| Formula | Symmetry | Case | Theory | Atomic volume [Å³ per atom] | experiment |
|---|---|---|---|---|---|
| trigonal Ba₂SrAs₂ | No. 164 | - | N12 | 35.3 | - |
| tetragonal NbCu₂Al | No. 99 | - | DFT-PBEsol | 13.7 | - |
| tetragonal Ti₂NbAu | No. 123 | - | r2SCAN+SOC | 16.9 | - |
| InGa2AlAs4 | Pmm2 | +1.6% biaxial strain in the (001) plane | PET-OMAD-S (machine-learned potential) | 24.4 | - |
| cubic Ti₂WNi | No. 225 | uniaxial strain ε = +0.5% along [001] | DFT (r2SCAN) | 14.5 | - |
| rhombohedral Cu₃TaSe₃Te | No. 160 | - | PET-OMat-S (machine-learned potential) | 24.2 | - |
| monoclinic Pb₃Zn₂Se₅ | No. 12 | - | DFT (r2SCAN) | 28.2 | - |
| B2 CoGa | Pm-3m | +1% uniaxial strain along [001] | DFT-PBEsol | 11.6 | unstrained CoGa (Pm-3m): volume = 11.92 Å³/atom (diffraction) |
| Cu2TiCl6 | R3 | - | r2SCAN+D3(BJ) | 21.6 | - |
| tetragonal CaSc₂Ru | No. 123 | - | LAK | 24.9 | - |
| orthorhombic RbCa₂Cl₅ | No. 71 | - | PET-MAD-S 1.6+D3(BJ) (machine-learned potential) | 26.6 | - |
| LiYAuAl | F-43m | - | PET-OMat-S (machine-learned potential) | 18.7 | - |